Computed values

When RbScO2 (P63/mmc) (under -4.5% of biaxial strain in the (0001) plane) is calculated with DFT-PBE, the cell length a is 3.137 Å and the c-axis lattice parameter is 13.05 Å. Experiment gives unstrained RbScO2 (β, P63/mmc) a = 3.25, c = 12.79 Å (X-ray diffraction).

When substitutional bismuth on the tungsten site (site 2 of 2) in hexagonal VW₃S₈ (#187) (11.1% Bi doping) is calculated with PBE+D3(BJ), the cell length a is 3.216 Å, the c-axis lattice parameter is 23.83 Å, the average nearest-neighbor distance at the 6-coordinate dopant site is 2.687 Å and the atomic volume change ΔΩ/Ω0 is 3.587 %.

When tetragonal ordered ZnS₀.₅Se₀.₅ (#115) is calculated with DFT-PBE, the cell length a is 3.954 Å and the c-axis lattice parameter is 5.588 Å.

We ran DFT (r2SCAN) on substitutional vanadium on the molybdenum site in monoclinic MoW₂N₃ (#8) (substituted fraction x = 1/6) and found that its cell length a is 7.548 Å, its unit cell dimension b is 2.856 Å, its c-axis lattice parameter is 5.713 Å, its average nearest-neighbor distance at the 6-coordinate dopant site is 2.156 Å and its atomic volume change ΔΩ/Ω0 is -0.830 %.

When InRu (Pm-3m) is calculated with DFT-PBEsol, the cell length a is 3.183 Å.

We ran DFT (r2SCAN) on tetragonal ordered Hf₀.₅Zr₀.₅O₂ (#119) and found that its cell length a is 3.996 Å, its c-axis lattice parameter is 10.60 Å, its ρ is 6.550 g cm⁻³, its avg. NN distance rNN is 2.062 Å and its mean Zr–neighbor distance (6 nearest neighbors) is 2.099 Å.

When substitutional indium on the silicon site (next to 2 Si and 4 Ti) in monoclinic WTi₃Si₈ (#5) (substituted fraction x = 1/24) is calculated with DFT-PBEsol (remark: doubtful), the cell length a is 3.513 Å, the unit cell dimension b is 13.43 Å and the c-axis lattice parameter is 7.177 Å.

When scheelite-type VYO₄ is calculated with DFT-PBEsol, the cell length a is 5.009 Å, the c-axis lattice parameter is 11.13 Å, the ρ is 4.850 g cm⁻³, the avg. NN distance rNN is 1.828 Å and the mean Y–neighbor distance (8 nearest neighbors) is 2.350 Å. In experiments on it, a = 5.032, c = 11.233 Å (powder, synchrotron X-ray diffraction). In experiments on VYO4 (I41/amd), the density is 4.22 g/cm³ (298 K).